Calculations on SnSCNF (space group Pnma, no. 62) with r2SCAN+rVV10 yield a heat of formation of -0.65 eV/atom.

With r2SCAN+rVV10, we obtain for SrCl2·6H2O (space group P321) a heat of formation of -1.35 eV/atom. Experiment gives SrCl2·6H2O (P321) a formation enthalpy of -2624 kJ/mol for SrCl2H12O6.

With r²SCAN, we obtain for Au7P10I (space group P-31m) a heat of formation of -0.19 eV/atom.

Calculations on ordered Mg0.2Zn0.8S (space group P3m1, no. 156) with r²SCAN yield a heat of formation of -1.10 eV/atom.

With r²SCAN, we obtain for Mg2BN2Cl (space group Pbca, no. 61) a heat of formation of -1.38 eV/atom.

With r²SCAN, we obtain for SnZrF6 (space group Fm-3m, no. 225) a heat of formation of -3.35 eV/atom.

Calculations on ZrCuSiAs-type FeCaAsF with r²SCAN yield a heat of formation of -2.01 eV/atom.

With r2SCAN+U, we obtain for AgNiAuO4 (space group Imma) a heat of formation of -0.41 eV/atom.

With r²SCAN, we obtain for TaCa2Na3O6 (space group Fddd, no. 70) a heat of formation of -2.77 eV/atom.

With r2SCAN+U, we obtain for SrCoAs2O7 (space group P21/c) a heat of formation of -1.92 eV/atom.

With r²SCAN, we obtain for Tl6TeO6 (space group R-3, no. 148) a heat of formation of -0.92 eV/atom.

Calculations on YAlTe3 (space group Ama2) with r2SCAN+rVV10 yield a heat of formation of -1.07 eV/atom.

With r²SCAN, we obtain for MoSr3O6 (space group R-3, no. 148) a heat of formation of -2.85 eV/atom.

Calculations on MoLaO5 (space group P21/c, no. 14) with r²SCAN yield a heat of formation of -2.63 eV/atom.

Calculations on Zr2BaO5 (space group C2/m, no. 12) with r²SCAN yield a heat of formation of -3.56 eV/atom.

With r2SCAN+U, we obtain for KCoPO4·H2O (space group Pc, no. 7) a heat of formation of -1.91 eV/atom.